| formula | symmetry | system | measured | method | remark | result |
|---|---|---|---|---|---|---|
| IrNi3Si8 | R-3m | biaxial ε_∥ = -1.2%, (0001) plane | - | DFT-PBE | - | near-Fermi-level density of states (DOS, window half-width ≈ 0.4 eV) 0.258 states/eV per atom; elastic strain energy 3.438 meV atom⁻¹; mean biaxial stress (tension positive) -3.097 GPa |
| cubic hafnium oxide | Fm-3m | - | - | DFT (LDA) | doubtful: it includes the strain energy of another functional's geometry | energy per atom referenced to the Pca21 structure 39.21 meV atom⁻¹ |
| Ta2WCN2 | Pm | - | - | DFT-PBE | doubtful | near-Fermi-level density of states (DOS, window half-width ≈ 0.2 eV) 0.141 states/eV per atom |
| Ba4ZrTiSn2O12 | I4/mmm | (100) in-plane biaxial strain of +2%, no out-of-plane cell relaxation | - | DFT-PBEsol | doubtful | reciprocal of the direction-averaged inverse hole effective mass 1.294 mₑ; elastic strain energy 12.13 meV atom⁻¹ |
| Ta4WS10 | - | nanosheet | - | r2SCAN+SOC | - | near-Fermi-level density of states (DOS, window half-width ≈ 0.2 eV) 0.456 states/eV per atom |
| scandium aluminate (ScAlO3) | R32 | - | - | DFT-PBEsol | doubtful | reciprocal of the direction-averaged inverse hole effective mass 1.732 mₑ |
| ordered Mg0.4Zn0.6O | Imm2 | +1% uniaxial deformation along [100] | - | DFT-PBEsol | - | length of lattice vector a 3.265 Å; b-axis length 16.12 Å; c 4.518 Å; volumetric mass density 4.537 g/cm³; mean NN distance 1.972 Å; shortest O–neighbor distance in the first coordination shell 1.969 Å |
| L10 FeNi | P4/mmm | +1% biaxial strain in the (001) plane | unstrained FeNi (alloy, Fm-3m): saturation moment per atom = 1.64 μB (magnetic induction) | DFT-r2SCAN | - | magnetic moment per atom 1.73 μ_B/atom |
| iron(III) sulfide (Fe2S3) | R-3c | +3% uniaxial deformation along [0001] | - | DFT-PBE | - | elastic strain energy 6.614 meV atom⁻¹; longitudinal stress in uniaxial tension (+) or compression (−) 4.571 GPa |
| ordered NiGe0.125Si0.875 | Pm | - | - | PET-OMat-S (machine-learned potential) | - | min. optical phonon freq. at Γ (imag. as negative) 99.02 1/cm |
| Zn2CrGe2 | Imm2 | - | - | DFT-PBEsol | - | near-Fermi-level density of states (DOS, window half-width ≈ 0.2 eV) 0.346 states/eV per atom; spin polarization near the Fermi level -29.23 %; largest local magnetic moment (spin contribution) 1.860 μ_B |
| LaAgOS | P3m1 | +1.6% biaxial strain in the (0001) plane, other dimensions held | - | HSE06@PBE | - | calculated lowest direct bandgap 1.399 eV |
| Cd4Fe4CO | Pmmm | - | - | DFT-PBEsol | - | volumetric mass density 7.581 g/cm³; mean NN distance 2.255 Å; length of lattice vector a 4.061 Å; b-axis length 4.113 Å; c 9.194 Å; Cd-site bond length averaged over the 2 nearest neighbours 2.171 Å |
| NbSnS2Se2 | Cm | sheared by +3.6% between the [010] and [100] axes | - | r2SCAN+rVV10 | - | near-Fermi-level density of states (DOS, window half-width ≈ 0.2 eV) 0.377 states/eV per atom |
| ordered Si0.5Ge0.5 | Imm2 | - | - | SevenNet-0 (machine-learned potential) | - | enthalpy of formation -0.01 eV/atom |
| Ge3Si | R3m | -2.25% biaxial strain in the (0001) plane, other dimensions held | - | GFN1-xTB (tight binding) | - | elastic strain energy 14.21 meV atom⁻¹; mean biaxial stress (tension positive) -4.495 GPa |